Formula	Symmetry	experimental value	Functional	Result
CrO	Cccm	-	r²SCAN+U	magnitude of C_Q(O) 0.155 MHz; highest-frequency O NQR line 0.044 MHz
Na2TeI6	R-3, No. 148	-	r²SCAN shifted to the HSE06 gap + spin-orbit coupling	calculated absorption edge offset above E_g 0.08 eV; absorption threshold for vertical transitions at α = 10 μm⁻¹ 2.34 eV; α at 589 nm (direct transitions only) 0.00 per μm; ideal PCE at 0.5 μm absorber thickness (direct transitions only) 16.6 %
Ag2NiTeO6	P-1	-	r²SCAN+U	C45 -0.1 GPa; C46 2.4 GPa; C56 0.9 GPa
Fe3Si	Pm-3m, No. 221	Fe3Si (Fm-3m): volume = 11.24 Å³/atom (diffraction)	DFT-r2SCAN	average volume per atom 12 Å^3/atom
SrLaAuSe3	Cmcm	-	r²SCAN+rVV10 shifted to the HSE06 gap	n (E ∥ a, λ = 589 nm) 3.08; b-axis refractive index at 589 nm 3.01; refractive index along the c axis at 589 nm 3.03
In2GeS4	Pnma, No. 62	-	DFT-r2SCAN	C11 53.3 GPa; C12 26.3 GPa; C13 31.0 GPa; C22 103 GPa; C23 32.6 GPa; C33 80.9 GPa
CaZn2Sn2	P21/m	-	DFT-r2SCAN	unscreened free-carrier plasma energy ħω_p 4.14 eV; minimum Drude plasma frequency over polarization directions 1.46 eV; ħω of the lowest plasmon 12.53 eV; α_s (opaque sample) 41 %; visible transmittance T_vis at a film thickness of 10 nm 15 %; spectral width of the hyperbolic regime 0.62 eV
Cs4PtP2	R-3m, No. 166	-	r²SCAN+rVV10	first-neighbor distance r(Pt–P) 2.24 Å; first-neighbor distance r(Cs–P) 3.56 Å; first-neighbor distance r(Cs–Pt) 3.64 Å
ScZrAl2	Pmmm, No. 47	-	DFT-r2SCAN	Re ε_r at 633 nm wavelength 1.2; ε″(633 nm) 19
Ni7(PO4)6	C2/m, No. 12	-	r²SCAN+U	average volume per atom 12 Å^3/atom
Rh12Ir3Cu	P4/mmm, No. 123	-	DFT-r2SCAN	first-neighbor distance r(Rh–Ir) 2.66 Å; first-neighbor distance r(Rh–Cu) 2.68 Å; Rh–Rh nearest-neighbor distance 2.68 Å
FrZnGaF6	Imma, No. 74	-	DFT-r2SCAN	F 2p orbital occupancy per atom 5.7; F 2p-band center vs. VBM (occupied states) -2.98 eV
pyrochlore Y2Ti2O7	-	-	DFT-r2SCAN	mean Bader atomic volume of yttrium 12.2 Å3; mean Bader atomic volume of titanium 6.8 Å3; mean Bader atomic volume of oxygen 13.0 Å3
Hg2TiV2S6	C2/m, No. 12	-	r²SCAN+rVV10	Ti local moment 0.17 μ_B; V local moment 1.21 μ_B
KAgHoCl5	C2/c, No. 15	-	r²SCAN+rVV10	average electron effective mass 0.58 m_e
Ba2In6Sn3	P-62m	-	DFT-r2SCAN	intraband plasma frequency 3.45 eV; r.m.s. Fermi speed 5.65 ×10⁵ m/s; product of resistivity and mean free path 24.8 ×10⁻¹⁶ Ω m²; minimum plasma frequency 3.36 eV; Drude plasma energy (maximum over directions) 3.50 eV; ρλ product along the best axis 23.3 ×10⁻¹⁶ Ω m²
Mg3Rh2Ag3	P-62m, No. 189	-	DFT-r2SCAN	mean atoms-in-molecules (AIM) charge on Mg 1.57 e; mean atoms-in-molecules (AIM) charge on Rh -1.63 e; mean atoms-in-molecules (AIM) charge on Ag -0.48 e
Sr2Ga7Ge	P-4m2, No. 115	-	DFT-r2SCAN	spectral position of the reflectivity minimum 520 nm; reflectance R(λ_dip) 57 %
Sr2AuZn4Ge3	P-4m2, No. 115	-	DFT-r2SCAN	average interband dielectric loss factor ε″ over the 800–2500 nm band 19
CsPm3F10	Fm-3m, No. 225	-	DFT-r2SCAN	average volume per atom 16 Å^3/atom
La6SiSe3S2	C2/m, No. 12	-	r²SCAN+rVV10	density of electronic states at ε_F 0.41 per eV per atom
Sr2Pt4ZnSn3	P-4m2, No. 115	-	DFT-r2SCAN	Re ε_r at 633 nm wavelength -4.7; ε″(633 nm) 11
C9H20Cl4N4O2Si	P2_1, No. 4	-	r²SCAN+rVV10	N 2p orbital occupancy per atom 3.1; N 2p-band center vs. VBM (occupied states) -4.33 eV; H 1s orbital occupancy per atom 0.7; H 1s-band center vs. VBM (occupied states) -5.20 eV; Si 3p orbital occupancy per atom 1.3; Si 3p-band center vs. VBM (occupied states) -4.91 eV
Zn3V4(PO4)6	P-1, No. 2	-	DFT-HSE06	calculated bandgap energy 3.3 eV